Simulation summary

| Compound | Space group | Case | Method | Calculated band gap [eV] | measured |
|---|---|---|---|---|---|
| hexagonal ordered In0.5Ga0.5Te | P6_3mc, No. 186 | - | HSE06@PBE | 0.6 | - |
| GeSiC2 | P-6m2 | P-6m2 order with 0% unlike pairs | PBE0@PBE | 2.8 | - |
| hexagonal boron nitride (BN) | P-6m2, No. 187 | - | r2SCANh | 5.6 | optical gap 6.04 eV (deep-UV cryogenic micro-photoluminescence of the exciton) |
| rhombohedral Sn2BiTaO6 | R-3, No. 148 | - | PBE0@PBE | 3.5 | - |
| monoclinic ordered Cd0.5Zn0.5S | Pm, No. 6 | +0.75% biaxial strain in the (001) plane | DFT (PBEsol) | 1.3 | - |
| orthorhombic Cs2Pt3S2Se2 | Fmm2, No. 42 | -2% biaxial strain in the (001) plane | DFT (PBEsol) | 1.3 | - |
| Hf2ZrMoN4 | P3m1 | +2% biaxial strain in the (0001) plane | rev-vdW-DF2 | 0.0 | - |
| PtAg | P63/mmc | - | TPSS | 0.0 | - |
| cubic strontium hafnium oxide | Pm-3m, No. 221 | - | r2SCAN meta-GGA | 4.3 | band gap 6.1 eV (cubic perovskite) |
| AuAlSe2 | - | two-dimensional crystal, +1.5% biaxial strain in its plane | PBE0@PBE | 2.0 | - |
| wurtzite gallium mononitride | P6_3mc, No. 186 | +2.4% biaxial strain in the (0001) plane | HSE06@PBE | 2.6 | unstrained GaN (2H, P63mc): band gap 3.4 eV |
| orthorhombic ZrTa3Si2 | Pmc2_1, No. 26 | -1.5% biaxial strain in the (001) plane | DFT (PBEsol) | 0.0 | - |
| Li4CaZnSn2 | R-3m | on the lattice of Li4CaCdSn2 | vdW-DF-cx | 0.0 | - |
| trigonal HfSi7C8 | P3m1, No. 156 | - | HSE06@PBE | 1.8 | - |
| AsSbSe2Te | P2/m | - | r2SCAN+D3(BJ) | 0.3 | - |
| monoclinic AlCo | C2/m, No. 12 | - | r2SCAN meta-GGA | 0.0 | AlCo (Pm-3m): band gap 0 eV (metallic, no gap) |